formula; symmetry; case; measured; functional; result
VTaSc₂O₈; Amm2; -; -; DFT-HSE06; theoretical smallest direct gap 4.879 eV
Sc₂SrS₃O; Cmc2₁; biaxially strained by +0.75% in the (001) plane; -; DFT-HSE06; "theoretical smallest direct gap 2.260 eV; strain energy 1.321 meV/atom; average in-plane stress (σxx + σyy)/2 (tensile > 0) 0.807 GPa"
GaO; Imm2; -; -; DFT-r2SCAN; theoretical smallest direct gap 2.043 eV
Zr2N2Te; Immm; +1% biaxial strain in the (001) plane; -; r2SCANh; "theoretical smallest direct gap 1.349 eV; median of the optical transition energies 4.913 eV"
Cr₂PbSrO₈; I4̄m2; -; -; DFT-HSE06; "theoretical smallest direct gap 4.012 eV; isotropic shear modulus μ (Hill approximation) 18.67 GPa; modulus of elasticity (Hill average) 50.78 GPa; C11 100.5 GPa; C12 16.66 GPa; C13 42.48 GPa"
C₆H₈N₂O₃; C2/c; at a pressure of 6 GPa; -; HLE17; theoretical smallest direct gap 3.497 eV
Al₂Au₂GeO₆; C2/m; -; -; SOGGA11-X; theoretical smallest direct gap 3.848 eV
TiCuInCl₆; P312; -; -; DFT-HSE06; theoretical smallest direct gap 1.553 eV
BaK₂SiSe₄; I4̄2m; -; -; HSEsol; theoretical smallest direct gap 3.301 eV
MgPb5Se2Te4; P3m1; -; -; HSEsol; theoretical smallest direct gap 1.245 eV
PAt₃; R3̄; (0001) plane strained biaxially by +1.5%, remaining dimensions unchanged; -; DD-PBE0; theoretical smallest direct gap 1.794 eV
C14H12O8S4; P-1; -; -; HSE06+D3(BJ); "theoretical smallest direct gap 1.607 eV; directionally averaged hole effective mass (harmonic mean) 2.123 m_0"
Sc₂S₃; Fddd; uniaxially strained by +1.6% along [001]; unstrained Sc2S3 (Fddd): band gap = 2.8 eV; DFT-r2SCAN; theoretical smallest direct gap 1.370 eV
Pb₂NaRbSb₂; P3m1; -; -; DFT-HSE06; theoretical smallest direct gap 0.755 eV
CaC₂; I4/mmm; at a pressure of 4 GPa; -; GW (G0W0 from PBE); theoretical smallest direct gap 3.907 eV
NbCuO₃; C2/m; +4.5% strain along the [100] axis, no transverse cell relaxation; unstrained NbCuO3 (C2/m): smallest direct gap = 2.09 eV (powder, diffuse reflectance); DFT-HSE06; "theoretical smallest direct gap 2.378 eV; strain energy 9.547 meV/atom; σ (uniaxial, tension positive) 5.395 GPa"
Kr; Im-3m; -; Kr (solid, Fm-3m): band gap = 11.7 eV (from Wannier series limit, n=2 and 3 lines, optical exciton series); GW (G0W0 from PBEsol); theoretical smallest direct gap 11.51 eV
Se2I; C2/m; -; -; B1WC; theoretical smallest direct gap 1.502 eV
Cu₃Na₃Sb₂Se₂S₆; P1; -; -; B3LYP; theoretical smallest direct gap 1.696 eV
GaCsO₂; Fd3̄m; -; -; DFT-r2SCAN; theoretical smallest direct gap 3.852 eV
C₉H₇N₅; P1̄; at a pressure of 3 GPa; -; HSE06+D3; theoretical smallest direct gap 4.549 eV
SnBa₂O₂Se₂; P2₁/m; -; -; HSEsol; "theoretical smallest direct gap 2.545 eV; median of the optical transition energies 6.798 eV"
AlO; Imm2; biaxially strained by -3% in the (010) plane; -; PBE0; theoretical smallest direct gap 3.761 eV
Hg₂Pb₂S₃Te; Amm2; -; -; AM05; theoretical smallest direct gap 0.804 eV